DFT results

compound	symmetry	system	theory	net spin moment [μB per atom]	experimental value
CrLi<sub>2</sub>OBr<sub>5</sub>	Cm	-	vdW-DF-cx	0.11	-
AlIr<sub>2</sub>ErLa	C2	-	v2-sregTM	0.56	-
rhombohedral lanthanum orthoferrite	R-3c	ε<sub>biax</sub> = -1.2% in the (0001) plane	AM05	0.68	unstrained LaFeO3 (orthorhombic perovskite, Pnma): saturation moment per atom 0.0088 μB (single crystal, in a saturating field, weak ferromagnetic moment of canted antiferromagnet, bulk)
RhOsFeGe	F-43m	-	DFT-PBEsol	1.00	-
Ni<sub>2</sub>MnGd<sub>2</sub>	Immm	-	DFT-PBEsol	2.31	-
iron platinum	P4/nmm	-	AM05	1.54	FePt (P4/mmm): saturation moment per atom 1.7 μB (magnetization)
Ni<sub>5</sub>CoFe<sub>2</sub>	P2/m	-	DFT-r2SCAN	1.39	-
SnGaMn	I4mm	ε<sub>biax</sub> = +0.5% in the (001) plane	HISS	0.00	-